| crystal | space group | case | method | remark | result | experimental value |
|---|---|---|---|---|---|---|
| Zn3Hg3Se3Te2S | P31m, no. 157 | neutral vacancy on the Se sublattice, vs. pure elements, 36 atoms/cell | r2SCAN | - | ΔE_f 1.44 eV | - |
| BiSbO2Br2 | Imma | - | LDA | doubtful: it includes the strain energy of another functional's geometry | formation energy per atom -1.41 eV/atom | - |
| VTaN2 | Amm2, no. 38 | - | r2SCAN | - | density 11.04 g cm⁻³; mean nearest-neighbour (NN) spacing 2.111 Å; unit cell dimension a 2.864 Å; lattice constant b 5.532 Å; lattice constant c 9.875 Å; average nearest-neighbor distance around V (CN = 6) 2.135 Å | - |
| Sn9Si7 | Cmm2 | - | PBEsol+D3(BJ) | - | near-Fermi-level density of states (DOS, window half-width ≈ 0.4 eV) 0.076 states/eV per atom | - |
| BiAsAl2O6 | Pm, no. 6 | - | PBE | - | density 6.173 g cm⁻³; mean nearest-neighbour (NN) spacing 1.879 Å; average nearest-neighbor distance around Bi (CN = 3) 2.272 Å; average nearest-neighbor distance around As (CN = 3) 1.871 Å | - |
| Zn2AuNi2Ti (110) surface | P4mm, no. 99 | 8.4 Å thick | revPBE | - | WF 3.86 eV | - |
| caesium iodide (CsI) | - | slab cut parallel to the (001) plane, ca. 8 Å thick | HSE03 | - | CBM depth below vacuum 1.31 eV | - |
| zinc silicon nitride (ZnSiN2) | P3m1, no. 156 | - | PBE | - | hole effective mass (harmonic mean over directions) 0.650 m0 | - |
| In3PSb2 (010) surface | Imm2, no. 44 | 13.4 Å thick | PBEsol | - | surface energy γ 0.44 J/m² | - |
| rock-salt lithium iodide (110) surface | - | 8.5 Å thick | PBEsol | - | E_vac − E_VBM 5.84 eV | LiI (Fm-3m): ionisation energy 7.3 eV (photoemission threshold) |
| NiCr3Sb4 (10-10) surface | P-3m1, no. 164 | 6.8 Å thick | PBEsol | - | surface energy γ 1.09 J/m² | - |
| BaHfN2 | R3m | (11-20) surface, 9.1 Å film | HSE06 | - | computed band gap 1.21 eV | bulk BaHfN2 (P4/nmm): band gap 2.17 eV (polycrystal, optical absorption edge) |
| FeCo (10-10) surface | R-3m, no. 166 | 3.6 Å thick | PBEsol | - | near-E_F spin polarization -62.99 %; max. atomic spin moment m_s 2.742 μ_B | - |
| cadmium dichloride (CdCl2) | R-3m, no. 166 | 2D form, 3 monolayers | PBE | - | CBM depth below vacuum 4.33 eV | - |
| WS2 | P63/mmc | - | optB88-vdW | - | computed lowest direct bandgap 1.839 eV | smallest direct gap 2.0 eV (300 K, A exciton transition energy, exciton binding not added) |
| ordered Cd0.5Zn0.5Se (11-20) surface | R3m, no. 160 | 8.3 Å thick | HSE06@PBE | - | computed band gap 2.48 eV | bulk Cd0.5Zn0.5Se (alloy, F-43m): band gap 2.1 eV (experimental value quoted from Adachi's 2009 compilation) |
| CdZnO2 | R3m | neutral O interstitial, 28-atom cell, from the pure elements | SevenNet-0+D3(BJ) (machine-learned potential) | - | ΔE_f 1.05 eV | - |
| Fe2Co3Ni3 | Fmmm | Al substituting for Ni (next to 6 Co, 4 Fe and 2 Ni), 8.33% Al | r2SCAN | - | near-Fermi-level density of states (DOS, window half-width ≈ 0.4 eV) 0.654 states/eV per atom; near-E_F spin polarization -57.40 %; net magnetic moment of the simulation cell (spin only) 50.1 μ_B; max. atomic spin moment m_s 2.963 μ_B | - |
| indium monobismuthide (InBi) | P4/nmm, no. 129 | (100) slab, 12.2 Å thick | PBEsol | - | mean nearest-neighbour (NN) spacing 3.081 Å; vertical distance between the film's topmost and bottommost nuclei 9.553 Å; minimum nearest-neighbour distance 3.030 Å | - |
| As2Se3 | C2/m | - | PBE+D3(BJ) | - | volume 22.9 Å^3/atom | volume 23.13 Å³/atom (diffraction) |
| InNaSe2 | R-3m, no. 166 | - | PBEsol | - | unit cell dimension a 3.966 Å; lattice constant c 20.88 Å | a = 3.972, c = 20.89 Å (powder, X-ray diffraction) |
| WSSe | Pm, no. 6 | 2D form, 1L nanosheet | r2SCAN+D3(BJ)-ATM | - | cleavage energy 0.35 J/m² | - |
| trigonal tellurium (0001) surface | P3_221, no. 154 | 4.0 Å thick | PBE | - | WF 4.08 eV | Te (P3121): work function 4.7 eV (contact potential) |
| TiGeSi (001) surface | C2/c, no. 15 | 8.7 Å thick | PBE | - | mean nearest-neighbour (NN) spacing 2.534 Å; vertical distance between the film's topmost and bottommost nuclei 6.968 Å; minimum nearest-neighbour distance 2.442 Å | - |
| Pb4O2SeTe | P2/m | - | PBE | - | largest normal-mode wavenumber at the simulation cell's Brillouin-zone center 186.9 1/cm | - |
| CuSnO2 | P4mm, no. 99 | - | r2SCAN | - | Fermi-surface average of v_F 4.362 10⁵ m/s | - |
| Sc2GaLaO6 | R3, no. 146 | neutral O self-interstitial, vs. pure elements, 40 atoms/cell | BLYP | doubtful: it includes the strain energy of another functional's geometry | ΔE_f 1.34 eV | - |
| c-boron monoarsenide | - | - | PBE | - | formation energy per atom -0.02 eV/atom | - |
| ordered NaBr0.75Cl0.25 | Pm-3m, no. 221 | - | PBE | - | density 2.900 g cm⁻³; mean nearest-neighbour (NN) spacing 2.973 Å; unit cell dimension a 5.946 Å; average nearest-neighbor distance around Cl (CN = 6) 2.973 Å; average nearest-neighbor distance around Br (CN = 6) 2.973 Å | - |
| Sb8Se3S9 | Pm | - | r2SCAN | doubtful: it includes the strain energy of another functional's geometry | formation energy per atom -0.28 eV/atom | - |
| α-GeSe | Pnma | sheet, 2 layers | rev-vdW-DF2 | - | CBM depth below vacuum 3.73 eV | GeSe (Pnma): electron affinity 4.27 eV (ionisation energy less the band gap) |
| hcp Al | P63/mmc | neutral H interstitial, 48-atom cell, from the pure elements | PBEsol | - | ΔE_f 0.57 eV | - |